Computed values

rock-salt lead selenide, +1% (001) biaxial strain by PBE+rVV10L => E(ε) − E(0) 2.299 meV atom⁻¹, mean in-plane stress σ∥ (positive = tensile) 1.273 GPa
ordered Sn0.25Si0.75 [R3m], +1.5% uniaxial deformation along [11-20] by AM05 => E(ε) − E(0) 1.982 meV atom⁻¹, stress along the uniaxial loading direction (positive for tension) 1.764 GPa
cesium magnesium bromide [P6_3/mmc] by PBE+D3(BJ) => theoretical min. direct gap 4.190 eV
alpha-manganese sulfate, -0.75% (100) biaxial strain by LDA => magnetization M 0.8 μB per atom
IrPd2NiGe2 [P-4m2] by WC => average DOS within approximately ±0.2 eV of the Fermi level 0.389 states/eV per atom
Ca3CdF8 [Cmmm], -1% uniaxial deformation along [001] by PBE => E(ε) − E(0) 0.449 meV atom⁻¹, stress along the uniaxial loading direction (positive for tension) -0.832 GPa
FePtPdNi [P2/m], +3% uniaxial deformation along [100] by PET-OMat-S (machine-learned potential) => E(ε) − E(0) 9.764 meV atom⁻¹, stress along the uniaxial loading direction (positive for tension) 7.918 GPa
orthorhombic vanadium pentoxide [Pmmn] by r2SCAN => volume 13 Å3/atom [experiment: volume = 12.91 Å³/atom (diffraction)]